Within DFT-HSE06, Fe2B2O5 (iron pyroborate) (space group P-1, triclinic) is found to have a m_spin(Fe) of 3.43 μ_B. K2Mn(SO4)2·2H2O (space group P-1, triclinic) was studied in BEEF-vdW, where its m_spin(Mn) equals 4.27 μ_B. Within r2SCANh, Pb7Bi4Se13 (space group C2/m, monoclinic) is found to have a formation energy of -0.57 eV per atom. Within optB86b-vdW, CdP4 (cadmium tetraphosphide) (space group P21/c, monoclinic) is found to have a length of lattice vector a of 5.272 Å, a unit-cell edge length b of 5.163 Å, a c-axis lattice parameter of 7.662 Å and a unit-cell angle β of 99.43 degrees. Measurements on CdP4 (P21/c) find a = 5.27, b = 5.19, c = 7.66 Å (X-ray diffraction, on the paper's own axes). Within PBE0, rock-salt rubidium iodide is found to have a zone-center TO phonon frequency of 67.5 cm^-1. In the lab, it shows a zone-centre TO phonon of 77.5 cm⁻¹ (NaCl type, infrared absorption). antifluorite magnesium stannide was studied in revPBE+D3, where its mean atomic volume equals 24.8 Å³ per atom. In experiments on it, the volume is 25.80 Å³/atom (diffraction). Within HSE06+D3, monoclinic copper germanium sulfide (space group Cc, monoclinic) is found to have a G_iso of 35.9 GPa, a polycrystalline elastic modulus E of 94.5 GPa, a Poisson coefficient ν in the isotropic approximation of 0.316, a single-crystal elastic constant C11 of 144 GPa, a single-crystal elastic constant C12 of 59.9 GPa and a single-crystal elastic constant C13 of 51.9 GPa. Within DFT-PBE, SmBiW2O9 (space group Pnma, orthorhombic) is found to have a mean atomic volume of 14.6 Å³ per atom. In the lab, it shows a volume of 14.09 Å³/atom (293 K, diffraction). cubic europium titanate was studied in rev-vdW-DF2 (remark: in its own antiferromagnetic order), where its magnetic moment per atom equals 0.00 μ_B/atom. Experimentally, EuTiO3 (perovskite, slightly tetragonal at low temperature, I4/mcm) has a saturation moment per atom of 1.346 μB (powder, SQUID magnetometry). Within r2SCAN+D3, Re2C (space group P63/mmc, hexagonal) is found to have a single-crystal elastic constant C33 of 1015 GPa, a single-crystal elastic constant C44 of 273 GPa and a single-crystal elastic constant C66 of 272 GPa. Zr5Ge3 (space group P63/mcm) was studied in vdW-DF-cx, where its magnetic moment per atom equals 0.00 μ_B/atom. CrC6O6 (chromium hexacarbonyl) (space group Pnma, orthorhombic) was studied in r2SCAN+rVV10, where its formation energy equals -0.77 eV per atom. Within r2SCAN+U, double perovskite Ba2CoWO6 is found to have a theoretical energy band gap of 2.71 eV. In experiments on it, the optical gap is 2.6 eV (single crystal, surface photovoltage at room temperature). Within DFT-r2SCAN, stibnite Sb2S3 (space group Pnma) (remark: the highest of several in any direction) is found to have an ω_LO(Γ) of 350 cm^-1. Within vdW-DF2, 1T-zirconium disulfide is found to have a length of lattice vector a of 3.778 Å and a c-axis lattice parameter of 6.051 Å. Measurements on ZrS2 (P-3m1) find a = 3.663, c = 5.827 Å (1T trigonal, powder X-ray diffraction refinement). Within PBE+D3, In4(P2S6)3 (space group P21/c, monoclinic) is found to have a theoretical energy band gap of 1.53 eV. InCl3 (indium(III) chloride) (space group C2/m, monoclinic) was studied in DFT-HSE06, where its theoretical energy band gap equals 5.18 eV. Within revPBE, chalcopyrite cadmium germanium arsenide is found to have a B_0 of 48 GPa. When it is measured, the bulk modulus is 69.7 GPa. Within DFT-PBEsol, K2ZnSn2Se6 (space group P4/ncc) is found to have a length of lattice vector a of 8.157 Å and a c-axis lattice parameter of 19.461 Å. As measured, it has a = 8.151, c = 19.57 Å (293 K, diffraction). CdSiO3 (space group P21/c) was studied in HSE06+D3, where its mean atomic volume equals 12.5 Å³ per atom. Experimentally, it has a volume of 12.62 Å³/atom (293 K, diffraction). scheelite-type BaWO4 (space group I41/a) was studied in DFT-PBEsol (remark: without LO-TO splitting), where its highest phonon wavenumber at q = 0 (without LO–TO splitting) equals 919 cm^-1. As measured, it has a highest zone-centre phonon of 926 cm⁻¹ (scheelite, single crystal, 300 K, Raman scattering). Within r2SCANh, AlN (aluminum nitride) is found to have a G_iso of 135 GPa, a polycrystalline elastic modulus E of 336 GPa, a Poisson coefficient ν in the isotropic approximation of 0.240, a single-crystal elastic constant C11 of 417 GPa, a single-crystal elastic constant C12 of 142 GPa and a single-crystal elastic constant C13 of 109 GPa. As measured, it has a shear modulus of 127 GPa (ceramic), a Young's modulus of 345 GPa (298 K), a Poisson's ratio of 0.234 (polycrystal, ultrasonic), a C11 of 410 GPa, a C12 of 149 GPa (wurtzite, 298 K) and a C13 of 98.9 GPa (single crystal, ultrasonic pulse-echo). AlH3 (space group R-3c) was studied in HSE06+D3, where its length of lattice vector a equals 4.291 Å and its c-axis lattice parameter equals 11.651 Å. In the lab, it shows a = 4.449, c = 11.804 Å (powder). MgCu2-type lanthanum dialuminide was studied in RPBE, where its B_0 equals 64 GPa. In the lab, it shows a bulk modulus of 69 GPa. Within rev-vdW-DF2, tetragonal CsAuI3 perovskite (space group I4/mmm) is found to have a theoretical energy band gap of 0.40 eV. As measured, it has a band gap of 1.31 eV (mixed-valence double perovskite, direct). Within BLYP, Cs2HgSn3Se8 (space group P212121, orthorhombic) (remark: it relaxed far from the starting structure) is found to have a mean atomic volume of 44.2 Å³ per atom. Experiment gives it a volume of 33.20 Å³/atom (293 K, diffraction). Within revPBE+D3, orthorhombic Sb2Se3 (space group Pnma) (remark: without LO-TO splitting) is found to have a highest phonon wavenumber at q = 0 (without LO–TO splitting) of 215 cm^-1. Experimentally, it has a highest zone-centre phonon of 213.3 cm⁻¹ (orthorhombic Pbnm, single crystal, Raman spectroscopy). Pb2V2O5(SeO3)2 (space group P-1, triclinic) (on the r2SCAN structure) was studied in r2SCAN with spin-orbit coupling, where its theoretical energy band gap equals 2.63 eV. When Pb2V2O5(SeO3)2 (triclinic) is measured, the band gap is 2.39 eV. Within BLYP, tetragonal Nb5Ge3 is found to have a length of lattice vector a of 10.350 Å and a c-axis lattice parameter of 5.255 Å. Experiment gives it a = 10.165, c = 5.135 Å (tetragonal, X-ray diffraction). Within revPBE+D3, CuCrO2 (space group R-3m) is found to have a B_0 of 152 GPa. When CuCrO2 (R-3m) is measured, the bulk modulus is 156 GPa (delafossite, rhombohedral, powder, high-pressure XRD). cristobalite-type boron phosphate was studied in rVV10, where its mean atomic volume equals 10.6 Å³ per atom. In the lab, it shows a volume of 10.38 Å³/atom (diffraction). Within rVV10, PbVO2(SeO3)F (space group Pbca, orthorhombic) is found to have a formation energy of -1.85 eV per atom.